Simulation summary

CsCuF<sub>6</sub> (space group R-3) by RS-DDH -> computed band gap 4.79 eV
Na2CdSnSSe3 (space group Cm) by HSE06 -> computed band gap 1.93 eV
Ag<sub>2</sub>O (space group R-3m) by TASK -> computed band gap 0.00 eV [experiment: Ag2O (Pn-3m): band gap = 1.46 eV]
BaCu<sub>3</sub>O<sub>4</sub> (space group Cmmm), under uniaxial strain of +2.25% in the [001] direction, other dimensions fixed by PBEsol (remark: doubtful) -> computed band gap 0.00 eV
V6PdSn (space group P3) by HSEsol -> computed band gap 0.00 eV
Ga<sub>2</sub>TeSe (space group P-3m1) by MS2 (remark: doubtful: the result may owe much to the strain of another method's geometry) -> computed band gap 0.63 eV [experiment: GaTe0.5Se0.5 (alloy, monoclinic, C2/m): band gap = 1.8 eV (nanostructure, photoluminescence)]
H2AlCl5 (space group P1) by r²SCAN+D3(BJ) -> computed band gap 6.09 eV
ZrMoCN (space group P3m1) by r2SCAN -> computed band gap 0.00 eV
Al4SnSiTe2 (space group I-4), +2% biaxial strain in the (001) plane by TASK -> computed band gap 1.77 eV
PtTaNbTe6 (space group Cm), -3% biaxial strain in the (001) plane by HSE06 -> computed band gap 0.00 eV
Ca3MgMo4O16 (space group C2), +1.5% shear strain between [001] and [010] by HSE06 -> computed band gap 4.19 eV
Ca3Y2MoO9 (space group P-3m1) by evGW0@r²SCAN -> computed band gap 3.91 eV
Be<sub>4</sub>OsGe (space group F-43m) by optPBE-vdW -> computed band gap 0.00 eV
ScCoC<sub>2</sub> (space group P4/nmm) by PBEsol -> computed band gap 0.00 eV
BaSrCa<sub>2</sub>Se<sub>8</sub> (space group P422) by SCAN -> computed band gap 1.01 eV
NiAs-type ZrTe (space group P63/mmc) by HSE06 -> computed band gap 0.00 eV
C<sub>3</sub>H<sub>3</sub>BrO<sub>2</sub> (space group Cmc2<sub>1</sub>) by HSE06+D3 -> computed band gap 4.18 eV
Ba<sub>2</sub>BiTaO<sub>6</sub> (space group C2/m), +0.75% [001] uniaxial strain by CAM-B3LYP -> computed band gap 6.39 eV [experiment: Ba2BiTaO6 (R-3): band gap = 3.2 eV (film, 40 nm, optical absorption)]
CV<sub>2</sub> (space group P-3m1) by rMS-RPBEl -> computed band gap 0.00 eV [experiment: VC0.5 (alloy, orthorhombic, Pbcn): band gap = 0 eV (a metal, no gap)]
BaMgAsO4F (space group C2/c) by HSE06 -> computed band gap 5.89 eV
Al3BAs3Sb (space group Amm2) by GLLB-SC -> computed band gap 1.30 eV
Ir2NiCuAl4 (space group Amm2) by PBEsol -> computed band gap 0.00 eV
Ti3Ni3Si2Ge (space group P-6), on the lattice of Ti3Pd3Si2Ge by rSCAN -> computed band gap 0.00 eV
Y<sub>2</sub>Mo<sub>2</sub>O<sub>7</sub> pyrochlore, under uniaxial strain of +1.6% in the [001] direction, other dimensions fixed by r2SCAN -> computed band gap 0.00 eV